DFT results

Pd5AgSe (P4/mmm) by r²SCAN+rVV10, from the Fermi surface -> average Drude plasma frequency 4.66 eV
LiNi3O4 (Pm-3m) by DFT (r2SCAN) -> crystallographic density D_x 6.06 g/cm3, formation energy ΔE_cp relative to the most competing phases 75 meV atom⁻¹, cohesion energy 4.65 eV/atom, DOS at the Fermi level 0.28 per eV per atom
Zr2COI2 (P2/c) by r²SCAN+D4 -> heat of formation -1.65 eV/atom
ZrSnO4 (Pnc2) by DFT (r2SCAN) -> optical dielectric constant calculated with r2SCAN 4.42
NaTl2TaTe4 (I-42m) by r²SCAN+rVV10 -> heat of formation -0.49 eV/atom
příbramite (CuSbSe2) (Pnma) by r²SCAN+rVV10, an upper bound -> polar well depth 0.0 meV atom⁻¹, polarization switching barrier 0.0 meV atom⁻¹
Zr3Tl (Pm-3m) by DFT (r2SCAN) -> rms electron velocity at the Fermi level 4.51 10⁵ m/s
TlSbS2 (C2/c) by optB86b-vdW -> mean atomic volume 27.3 Å^3/atom; vs observed: TlSbS2 (P-1): volume 26.66 Å³/atom (diffraction)
ThSe2 (Amm2) by hybrid DFT (HSE06) -> calculated direct band gap 0.96 eV
LuYRh4 (F-43m) by r²SCAN+rVV10, from the optical spectrum -> conduction-electron plasma energy 3.71 eV
PbGeS3 (Pnma) by DFT (r2SCAN) -> static ε_r 31.3
LiAgNb2O6 (R3) by DFT (r2SCAN) -> crystallographic density D_x 5.65 g/cm3, formation energy ΔE_cp relative to the most competing phases 31 meV atom⁻¹, cohesion energy 5.85 eV/atom
NaSbF6 (P312) by DFT (r2SCAN) -> piezoelectric d coefficient for hydrostatic loading 0.0 pC/N, maximum shear piezoelectric coefficient 15.5 pC/N, k²_max (thickness-shear mode) 4.3 %
LiLaSnSi (Cmcm) by DFT (PBEsol) -> minimum eigenvalue of the electron-phonon resistivity tensor ρ_e-ph at 300 K 16.13 μΩ·cm, maximum-to-minimum directional resistivity ratio 5.87, electron-phonon resistivity at 77 K in the Ziman approximation 4.02 μΩ·cm, phonon-limited temperature coefficient of resistivity α (300 K) 0.37 % per K, electron momentum relaxation time at 300 K (Drude model) 19.2 fs, plasma frequency (PBEsol) 3.20 eV
RbKTa2O6 (P4/mmm) by DFT (r2SCAN) -> heat of formation -2.88 eV/atom
Sn2TeI2 (R-3m) by r²SCAN, of the electrons alone, at long wavelengths -> birefringence 0.917, refractive index (RI) 3.390
Ga2GeSi3P2 (R3m) by DFT (r2SCAN) -> heat of formation -0.24 eV/atom
CuBC4N4 (P-43m) by r²SCAN, of the electrons alone, at long wavelengths -> refractive index (RI) 1.766, birefringence 0.000
BiSI (Pmmn) by HSE06+D3 -> mean atomic volume 32.8 Å^3/atom; vs observed: BiSI (Pnma): volume 29.62 Å³/atom (diffraction)
ZnSc2Se4 (Pnma) by DFT (r2SCAN) -> static ε_r 18.6
LiMgPd2Sb2 (I-42d) by DFT (r2SCAN) -> crystallographic density D_x 6.68 g/cm3, formation energy ΔE_cp relative to the most competing phases 24 meV atom⁻¹, cohesion energy 3.38 eV/atom, DOS at the Fermi level 0.44 per eV per atom
MgInF3 (Pm-3m) by r²SCAN with independent particles and HSE06's gap -> ε_∞ (IPA) 3.53, Abbe number V_d 16.2, polarization anisotropy of the absorption onset 0.00 eV, absorption coefficient at 589 nm 0.00 per μm
LaFeO4 (I4_1/amd) by r²SCAN+U -> electron effective mass 2.32 m_0
pyrite-type RuTe2, temperature: 300 by Boltzmann equation in PET-MAD, on a structure that the potential relaxed and DFT didn't -> mean phonon thermal conductivity κ_ph at 300 K from the Peierls-Boltzmann equation with a learned interatomic potential 13.70 W/mK, κ_ph at 300 K along the most thermally conductive direction, from the BTE using a machine learning potential (MLP) 13.70 W/mK, smallest eigenvalue of κ_lat (ML potential, phonon BTE, T = 300 K) 13.7 W/mK, max/min LTC anisotropy at 300 K (MLIP-BTE) 1.00, average lattice thermal conductivity without isotope scattering at 300 K from the Boltzmann transport equation with a machine-learned interatomic potential 15.09 W/mK, average phonon linewidth-to-frequency ratio at 300 K from the Boltzmann transport equation with a machine-learned interatomic potential 0.3 %
Li8PtO6 (R-3) by hybrid DFT (HSE06) -> calculated band gap E_g 4.02 eV
B1 CsF by GW (G0W0@r²SCAN) -> calculated band gap E_g 9.06 eV; vs observed: band gap 9.8 eV (single crystal, direct)
Cs2PdSe2 (Immm) by DFT (PBEsol) -> magnetization M 0.00 μB/atom
RhTe (Pm-3m), wavelength: 633, thickness: 10 by PBEsol, from the optical spectrum -> conduction-electron plasma energy 7.10 eV
Na2Ge2O5 (P21/c) by DFT (r2SCAN) -> modulus of rigidity 27 GPa, Young's modulus of elasticity 67 GPa
Zn2VPO6 (R3) by r²SCAN+U -> heat of formation -2.02 eV/atom
ScTe (P4/nmm) by r²SCAN+rVV10 -> heat of formation -1.30 eV/atom
BaBeS2 (I-42d) by DFT (r2SCAN) -> mean atomic volume 22.0 Å^3/atom